Simulation summary

[DFT (PBE)] orthorhombic Ba2HgBi2 (space group Ibam): net spin moment = 0.0 Bohr magnetons per atom
[hybrid DFT (HSE06)] orthorhombic Na2AuO (space group Pnnm): calculated min. direct gap = 2.13 eV
[r2SCAN+U] triclinic CaUMoO6 (space group P-1): crystal density = 6.72 g/cm^3, formation energy with respect to competing phases = 50 meV/atom
[DFT (PBE)] monoclinic MnTa2O6 (space group C2/m): calculated band gap E_g = 2.1 eV
[DFT (r2SCAN)] FePd3B (space group Pm-3m): enthalpy of formation = 0.0 eV per atom
[hybrid DFT (HSE06)] trigonal SrTa2O6 (space group P-31m): net spin moment = 0.0 Bohr magnetons per atom
[r2SCAN+U] rhombohedral Mg4MnO5 (space group R-3m): average volume per atom = 10 Å³ per atom
[DFT (r2SCAN)] monoclinic LiGaSi2O6 (space group P21/c): net spin moment = 0.0 Bohr magnetons per atom
[r2SCAN+rVV10] orthorhombic SrI2 (space group Pnma): average volume per atom = 46 Å³ per atom; vs measured: volume 42.38 Å³/atom (diffraction)
[DFT (r2SCAN)] monoclinic Ba2LuNbO6 (space group C2/m): crystal density = 7.19 g/cm^3, formation energy with respect to competing phases = -85 meV/atom, E_coh = 6.60 eV per atom
[DFT (r2SCAN)] rhombohedral Ce2Rh3Ga (space group R-3m): crystal density = 10.10 g/cm^3, E_coh = 5.40 eV per atom, N(E_F) = 0.88 per eV per atom
[DFT (r2SCAN)] hexagonal NaEuBO3 (space group P63/m): average volume per atom = 12 Å³ per atom
[hybrid DFT (HSE06)] rhombohedral HoLuS3 (space group R3) (remark: 4f levels left out): calculated min. direct gap = 3.50 eV
[DFT (r2SCAN)] tetragonal NaCaN (space group P42/mmc): net spin moment = 0.0 Bohr magnetons per atom
[DFT (PBE)] hexagonal Zr3Mo2Si3 (space group P63/mcm), nonmagnetic calculation: enthalpy of formation = -0.7 eV per atom
[DFT (r2SCAN)] monoclinic YNiF7 (space group P21): net spin moment = 0.0 Bohr magnetons per atom
[DFT (r2SCAN)] Mg2NiMn3O8 (space group Cm): enthalpy of formation = -2.2 eV per atom
[r2SCAN+rVV10] tetragonal K2NiBr6 (space group P4/mnc): crystal density = 4.08 g/cm^3, formation energy with respect to competing phases = 40 meV/atom, E_coh = 2.83 eV per atom
[PBE0] tetragonal K2ThF6 (space group I4/mmm): calculated min. direct gap = 8.25 eV, crystal density = 2.83 g/cm^3, formation energy with respect to competing phases = 136 meV/atom; vs measured: K2ThF6 (hexagonal, P-62m): density 4910 kg/m³
[DFT (r2SCAN)] orthorhombic BaAuRuO5 (space group Imma): average volume per atom = 14 Å³ per atom
[r2SCAN+rVV10] CsLaCuSe3 (space group Cmcm), no spin: crystal density = 5.12 g/cm^3, E_coh = 4.26 eV per atom, N(E_F) = 1.069 per eV per atom
[rev-vdW-DF2] LiGaSe2 (space group P3121): average volume per atom = 23 Å³ per atom; vs measured: LiGaSe2 (Pna21): volume 22.98 Å³/atom (diffraction)
[DFT (PBE)] orthorhombic LiTi2Ni3Sb3 (space group Imm2), nonmagnetic calculation: average volume per atom = 17 Å³ per atom
[DFT (r2SCAN)] orthorhombic MgSn2F6 (space group Pnnm): average volume per atom = 16 Å³ per atom